DFT results

[PBEsol] K3Na3Cu6As4 (space group Cm), (001) biaxial strain, ε = -0.75%: maximum first-shell bond length around sodium = 3.865 Å, (001) out-of-plane strain = 0.891 %
[PBE] Rb2NiTe2 (space group Immm), +3% [100]/[010] shear strain: lowest Γ-point phonon frequency excluding acoustic modes (imaginary reported as negative) = 38.79 cm-1
[MACE-MPA-0 (machine-learned potential)] YNiCu (space group Imma): lowest Γ-point phonon frequency excluding acoustic modes (imaginary reported as negative) = 78.99 cm-1
[PBE] yttrium orthoniobate (space group P21/c): calculated E_g (direct) = 2.250 eV [observed: YNbO4 (C2/c): band gap = 4.4 eV (transmittance)]
[optB88-vdW] T′-phase lanthanum copper oxide, +0.75% [100]/[001] shear strain: strain energy E_s = 0.095 meV atom⁻¹, stress in shear = 0.304 GPa
[PBEsol] ZrMoO5 (space group I4mm) (remark: doubtful): effective mass of electrons = 0.42 m0
[MACE-MPA-0 (machine-learned potential)] KBiZr2O6 (space group I-42m): volume = 14.2 Å³ per atom
[PBEsol] rock-salt SrTe (space group Fm-3m) (remark: without LO-TO splitting): maximum zone-center phonon frequency (no LO-TO splitting) = 120 cm-1
[r2SCAN+rVV10] La2PdCoSi4 (space group Amm2): density of states within about 0.2 eV of the Fermi energy = 0.325 states/eV per atom
[PBE] KNbSe2 (space group P63/mmc), (0001) biaxial strain, ε = -3%: (0001) out-of-plane strain = 1.445 %
[PBEsol] Hf2ZrSiO8 (space group Pm): ⟨d⟩ from the Si site to its 7 NNs = 2.060 Å
[PBE] TiSiC2 (space group R3m), [0001] axis strained uniaxially by -1%: average strain perpendicular to the loading direction = 0.221 %
[MACE-MPA-0 (machine-learned potential)] CdHgS2 (space group P-4m2), [110] axis strained uniaxially by +2%: lowest Γ-point phonon frequency excluding acoustic modes (imaginary reported as negative) = 34.15 cm-1
[GFN1-xTB (tight binding)] alpha-elemental tin (space group Fd-3m): Hill-averaged shear modulus G_H = 17.01 GPa, VRH-averaged elastic modulus E = 46.53 GPa, C11 = 74.83 GPa, C12 = 50.85 GPa, C44 = 21.49 GPa, isotropic Poisson ratio (VRH) = 0.368 [observed: C11 = 69 GPa (inelastic neutron scattering), C12 = 29.3 GPa (semiconducting form), C44 = 32 GPa (inelastic neutron scattering data); Sn (I41/amd): Young's modulus = 55 GPa (polycrystal, rolled), Poisson's ratio = 0.34 (polycrystal, rolled); Sn (body-centred tetragonal, I41/amd): shear modulus = 19 GPa]
[HSE06] MoSTe, sheet: calculated bandgap energy = 1.50 eV
[PBE] B1 calcium monoselenide: average electronic part of the relative permittivity = 5.645, mean long-wavelength refractive index = 2.376, refractive index difference n_e − n_o = 0.000 [observed: electronic permittivity = 5.04 (rock-salt), refractive index = 2.274 (B1, at 589 nm)]
[PBE+U] Sr5V2CrO10 (space group Cm): a = 7.818 Å, lattice parameter b = 7.754 Å, cell length c = 9.475 Å, β (conventional cell) = 114.2 degrees
[RPBE] RuNiCl6, nanosheet: E_vac − E_VBM = 6.18 eV
[PBE] CSi3O8 (space group C2/m): effective mass of electrons = 0.72 m0
[LDA] Ga2PSb (space group P3m1), at the lattice parameters of In2PSb: density of states within about 0.2 eV of the Fermi energy = 0.099 states/eV per atom
[r2SCAN] sodium biselenate (space group P21/c): volume = 12.8 Å³ per atom [observed: volume = 13.01 Å³/atom (diffraction)]
[PET-OMat-S (machine-learned potential)] HfW2TiO8 (space group Pm) (remark: doubtful: it relaxed to a cell whose proportions differ from the given one's by over 8%): volume = 12.0 Å³ per atom
[PBE] PbSnHf2O6 (space group P4/mmm): volume = 14.3 Å³ per atom
[r2SCAN] Ag2CeAs2 (space group P-3m1) (remark: doubtful): effective mass of electrons = 6.91 m0
[PBE] Hf2Se3S3, nanosheet (remark: doubtful): CBM depth below vacuum = 5.29 eV
[LAK] beta-tritin tetranitride, P63 starting geometry (remark: doubtful: it includes the strain energy of another functional's geometry): energy per atom referenced to the P63/m structure = -0.14 meV atom⁻¹
[PET-OMAD-S (machine-learned potential)] cubic lanthanum aluminium oxide, (001) biaxial strain, ε = +0.75%: volume = 11.0 Å³ per atom [observed: unstrained LaAlO3 (Pm-3m): volume = 11.08 Å³/atom (diffraction)]
[PBEsol] ZrPtS2Te2 (space group Cm): density of states within about 0.4 eV of the Fermi energy = 0.269 states/eV per atom
[r2SCAN] YSc2InN4 (space group P2/m), (001) biaxial strain, ε = +1.2%: maximum first-shell bond length around yttrium = 2.396 Å, (001) out-of-plane strain = -0.563 %
[optB88-vdW] MnNiAs2 (space group P-3m1), (0001) biaxial strain, ε = -1.2% (remark: not the ground state): calculated bandgap energy = 0.00 eV
[SevenNet-0 (machine-learned potential)] TiMoN2 (space group R-3m): Hill-averaged shear modulus G_H = 92.32 GPa, VRH-averaged elastic modulus E = 258.6 GPa, C11 = 547.5 GPa, C12 = 343.1 GPa, C13 = 393.7 GPa, C33 = 542.7 GPa
[r2SCAN+rVV10] PtNi3Ge4 (space group Pm): volume = 14.0 Å³ per atom